DFT results

KZnCl3 (space group Cmc21) by HSE06+D3(BJ) => theoretical lowest direct band-gap energy E_dir 5.426 eV
GaIn6P2As5 (space group R3m) by PET-OMat-S (machine-learned potential) => Hill shear modulus 27.89 GPa, Young's modulus (Voigt–Reuss–Hill average) 71.05 GPa, second-order elastic constant C11 93.70 GPa, second-order elastic constant C12 33.62 GPa, second-order elastic constant C13 28.13 GPa, second-order elastic constant C33 104.0 GPa
Fe2Co3Si (space group P-3m1) by DFT (PBEsol) => wavenumber of the lowest-lying optical phonon at the Brillouin zone centre (negative if imaginary) 175.3 cm^-1
rocksalt SnAs (space group Fm-3m), at p = 1 GPa by PET-OMAD-S (machine-learned potential) (remark: without LO-TO splitting) => highest phonon wavenumber at q = 0 (without LO–TO splitting) 101 cm^-1
ZnCdSn2P2As2 (space group C2), +3% uniaxial strain along [001], other dimensions held by DFT (PBEsol) => strain-induced change in total energy 5.921 meV/atom, uniaxial normal stress (compression negative) 2.491 GPa
Ti3Mo (space group Immm), cell parameters taken from V3Mo by DFT (PBEsol) => mean nearest-neighbour distance 2.521 angstrom, Ti-site bond length averaged over the 8 nearest neighbours 2.620 angstrom
Eu2O2Se (space group P-3m1), [11-20] axis strained uniaxially by -3% by DFT (r2SCAN) (remark: without LO-TO splitting) => highest phonon wavenumber at q = 0 (without LO–TO splitting) 406 cm^-1
Li2AlGaI8 (space group C2) by HSEsol (remark: doubtful: it includes the strain energy of another functional's geometry) => ΔH_mix relative to LiGaI4 (I-4) and LiAlI4 (I-4) 0.040 meV/atom
beta-Ge3N4, at p = 5 GPa by DFT (PBEsol) => atomic volume 12.1 A^3/atom
CsCl-type RhIn, (110) in-plane biaxial strain of -0.8% by DFT (LDA) => wavenumber of the lowest-lying optical phonon at the Brillouin zone centre (negative if imaginary) 178.9 cm^-1
WC-type HfS by DFT (r2SCAN) => a-axis length 3.393 angstrom, c lattice constant 3.435 angstrom, density ρ 10.21 g/cc, mean nearest-neighbour distance 2.605 angstrom, minimum distance from Hf to its nearest neighbors 2.605 angstrom, longest Hf bond length in the first coordination shell 2.605 angstrom [observed: a = 3.375, c = 3.435 Å (hexagonal)]
CdAl2S4 (space group P-42m) by HSE06+BSE => n at 589 nm including e–h interaction 2.407
Au3VTe4 (space group P-43m) by DFT (r2SCAN) => second-order elastic constant C44 14.59 GPa, Voigt-Reuss-Hill Poisson ratio ν_VRH 0.290, longitudinal wave speed cL in a polycrystal 2.493 km/s, vt (polycrystal) 1.356 km/s, Debye temperature (elastic) 144.2 K
In2SeBr4 (space group I4/mmm) by MACE-MPA-0 (machine-learned potential) => atomic volume 37.0 A^3/atom
tetragonal YNbO4, +2.4% equibiaxial strain in (001), other strain components zero by hybrid DFT (HSE06) => theoretical energy gap 5.41 eV [observed: unstrained YNbO4 (monoclinic fergusonite, C2/c): band gap = 4.55 eV (powder, UV-vis diffuse reflectance)]
SrAgSi3 (space group I4mm) by MACE-MPA-0 (machine-learned potential) => wavenumber of the lowest-lying optical phonon at the Brillouin zone centre (negative if imaginary) 89.42 cm^-1